Calculated properties

crystal; space group; case; method; remark; result; expt.
AlB3N4; R3m, no. 160; at p = 4.5 GPa; GFN1-xTB (tight binding); doubtful; hole mass (harmonic mean over directions) 2.267 m_e; -
SnNiCl6; R3, no. 146; using the NiSnBr6 cell parameters; DFT (LDA); doubtful; hole mass (harmonic mean over directions) 5.069 m_e; -
NbTaO5; P2/m, no. 10; -; optB88-vdW; doubtful; hole mass (harmonic mean over directions) 4.481 m_e; -
t-Se; -; +2% [11-20] uniaxial strain; DFT (LDA); doubtful; hole mass (harmonic mean over directions) 0.371 m_e; unstrained Se (trigonal, P3121): hole mass = 1.4 m_e (density-of-states)
AsCl3; R-3, no. 148; at p = 1 GPa; DFT (LDA); doubtful: it relaxed to a cell whose proportions differ from the given one's by over 8%; hole mass (harmonic mean over directions) 2.779 m_e; -
GeF4; I4/mmm, no. 139; at p = 2 GPa; optB88-vdW; -; hole mass (harmonic mean over directions) 2.547 m_e; -
hexagonal Y2O3; P-3m1, no. 164; -; DFT-PBEsol; -; hole mass (harmonic mean over directions) 0.869 m_e; -
AlInCdO4; R3m, no. 160; biaxially strained by -0.8% in the (11-20) plane; revPBE+D3; doubtful; hole mass (harmonic mean over directions) 2.826 m_e; -
MgCd2Se3; P3m1, no. 156; +1.5% [1-100] uniaxial strain; DFT-PBEsol; -; "hole mass (harmonic mean over directions) 0.236 m_e; energy relative to the unstrained cell 0.792 meV/atom; uniaxial stress, positive in tension 0.674 GPa"; -
YMgKN2; P-4m2, no. 115; at p = 4 GPa; DFT (LDA); doubtful; hole mass (harmonic mean over directions) 2.314 m_e; -
LuTaO4; P-4m2; -; DFT-PBE; -; hole mass (harmonic mean over directions) 1.380 m_e; -
Ga3InO6; Cm, no. 8; -; LAK; doubtful; hole mass (harmonic mean over directions) 0.825 m_e; -
Al12As9SbP2; Pm; -; DFT-PBE; -; hole mass (harmonic mean over directions) 0.258 m_e; -
BaSrZr2O6; Cmcm; +1.6% biaxial strain in the (001) plane, other dimensions held; DFT-PBE; doubtful; hole mass (harmonic mean over directions) 2.113 m_e; -
GeSb2S2Te2; -; 2D slab, biaxially strained in plane by -1.6%; DFT (LDA); -; hole mass (harmonic mean over directions) 2.344 m_e; -
HfZrO4; P2_1/m, no. 11; using the ZrTiO4 cell parameters; DFT-PBEsol; doubtful; hole mass (harmonic mean over directions) 1.201 m_e; -
AgSbF4; Cmmm; -; DFT-PBEsol; doubtful; hole mass (harmonic mean over directions) 1.103 m_e; -
ZnCa2O2Cl2; I4/mmm, no. 139; at p = 5 GPa; DFT-PBEsol; -; hole mass (harmonic mean over directions) 0.691 m_e; -
Zn4CdMg3O8; Pm, no. 6; [001], [010] shear strain component = +3%; DFT-PBEsol; doubtful: the differences between the cells may be largely numerical noise or rounding; hole mass (harmonic mean over directions) 0.729 m_e; -
Ga2ScYO6; P2_1/c, no. 14; biaxially strained by -3% in the (001) plane, cell otherwise fixed; DFT-PBEsol; -; "hole mass (harmonic mean over directions) 1.131 m_e; energy relative to the unstrained cell 30.70 meV/atom; mean in-plane stress, positive in tension -14.23 GPa"; -
Ti2GeO6; C2; -; mBJ; doubtful; hole mass (harmonic mean over directions) 3.810 m_e; -
wurtzite GaP; -; biaxially strained by +0.8% in the (10-10) plane; GLLB-SC; -; hole mass (harmonic mean over directions) 0.275 m_e; unstrained GaP (F-43m): hole mass = 0.67 m_e (300 K)
MgHgS2; P3m1, no. 156; -; DFT (r2SCAN); -; hole mass (harmonic mean over directions) 0.355 m_e; -
β-Mg2SiO4; -; +0.5% [001] uniaxial strain; DFT-PBEsol; doubtful; hole mass (harmonic mean over directions) 2.323 m_e; -
CuNaI2O6; Pc, no. 7; -; DFT-PBEsol; doubtful; hole mass (harmonic mean over directions) 3.837 m_e; -
goethite (HFeO2); Pnma; +1.5% uniaxial strain along [100], other dimensions held; DFT-PBE; -; "hole mass (harmonic mean over directions) 1.492 m_e; largest spin moment on one atom 3.415 μB; energy relative to the unstrained cell 1.070 meV/atom; uniaxial stress, positive in tension 2.561 GPa"; unstrained HFeO2 (Pnma): ordered moment = 4.45 μB (powder, for Fe, neutron diffraction)
Mg6SnZnSe8; C2/m; -3% biaxial strain in the (001) plane, other dimensions held; DFT-PBE; doubtful: the gap is so narrow that the bands may be inverted; hole mass (harmonic mean over directions) 0.598 m_e; -
SnLi8O6; R-3, no. 148; at p = 9 GPa; WC; doubtful; hole mass (harmonic mean over directions) 1.361 m_e; -
Ti2SnSrO6; P4/mmm, no. 123; -; DFT-PBE; doubtful; hole mass (harmonic mean over directions) 0.849 m_e; -
HgCd7Te8; Cm, no. 8; -; PBEsol+D3; -; hole mass (harmonic mean over directions) 0.147 m_e; -
3R-AgScO2; -; -; DFT-PBE; -; hole mass (harmonic mean over directions) 0.676 m_e; -
HfSi5N8; Pm, no. 6; biaxially strained by +3.6% in the (001) plane, cell otherwise fixed; DFT-PBEsol; -; "hole mass (harmonic mean over directions) 1.127 m_e; energy relative to the unstrained cell 41.01 meV/atom; mean in-plane stress, positive in tension 15.17 GPa"; -